According to DFT (r2SCAN), La4Rh in Pm has a volume per atom of 33.3 Å³/atom.

At the DFT (r2SCAN) level, Y2MgRh3Ge4 in P-4m2 shows a volume per atom of 18.2 Å³/atom.

Measurements on Rh3DySi2 (P6/mmm) find a volume of 15.38 Å³/atom (diffraction). According to DFT (r2SCAN), Rh₃DySi₂ in P6/mmm has a volume per atom of 15.8 Å³/atom.

According to r²SCAN+rVV10, CaBa₂S₂I₂ in I4/mmm has a volume per atom of 34.6 Å³/atom.

According to r²SCAN+U, Mn₂CuF₉ in C2/m has a volume per atom of 13.8 Å³/atom.

At the DFT (r2SCAN) level, AuCm₃O₆ in P1̄ shows a volume per atom of 14.8 Å³/atom.

At the DFT (r2SCAN) level, HfScGe₄ in Amm2 shows a volume per atom of 18.1 Å³/atom.

At the r²SCAN+U level, CrTlRb₂F₆ in Fm3̄m shows a volume per atom of 18.4 Å³/atom.

According to r²SCAN+U+rVV10, MnPbKBr₆ in P3̄1c has a volume per atom of 34.0 Å³/atom.

At the DFT (r2SCAN) level, AgPtPd₆ in P4/mmm shows a volume per atom of 15.2 Å³/atom.

At the r²SCAN+rVV10 level, SbPO₄ in Pnma shows a volume per atom of 13.4 Å³/atom.

According to DFT (r2SCAN), VMn4Ni15 in P4/mmm has a volume per atom of 11.1 Å³/atom.